Crystal  Space group  Case  measured  Method  Remark  Formation energy from the elements [eV atom⁻¹]
Mn2Pt6Ni  Fmmm  -  -  DFT (r2SCAN)  not the ground state  -0.4
AlGaS3  Cc  -  -  vdW-DF-cx  doubtful: it includes the strain energy of another functional's geometry  -0.9
Y2CoZn  Fm-3m  -  -  r²SCAN+rVV10  doubtful: it includes the strain energy of another functional's geometry  -0.2
Mn2Co3Si  Cmmm  -  -  hybrid DFT (HSE06)  doubtful: it includes the strain energy of another functional's geometry  -0.2
BaSr2Mg3O6  C2  -  -  WC  -  -2.8
CuSn2  Pnma  -  -  PET-MAD-S 1.6 (machine-learned potential)  -  0.1
CuAu-type copper indium sulfide  -  -  CuInS2 (I-42d): formation enthalpy = -221.7 kJ/mol, or -0.5744 eV/atom  DFT (r2SCAN)  -  -0.7
Ir3InAl2  P4/mmm  -  -  MS1  doubtful: it includes the strain energy of another functional's geometry  -0.7
calcium nitride (Ca3N2)  P-3m1  -  Ca3N2 (hexagonal): formation enthalpy = -0.895 eV/atom  WC  doubtful: it includes the strain energy of another functional's geometry  -0.8
LaScTi2O6  R3  -  -  r²SCAN+rVV10  doubtful: it includes the strain energy of another functional's geometry  -3.5
SrLaO4  C2/m  -  -  DFT (LDA)  doubtful: it includes the strain energy of another functional's geometry  -2.6
InSbSeTe2  R-3m  sheet, 1 layer  -  r²SCAN+D3(BJ)  -  -0.3
Ga2SSe2  Cm  -  -  optPBE-vdW  doubtful: it includes the strain energy of another functional's geometry  -0.6
HfTiNi  Pnma  -  -  AM05  doubtful: it includes the strain energy of another functional's geometry  -0.3
Ta2Co3Ni3Al4  I4/mmm  -  -  DFT-PBEsol  -  -0.5
CaY8  I4/mmm  -  -  BEEF-vdW  doubtful: it includes the strain energy of another functional's geometry  0.1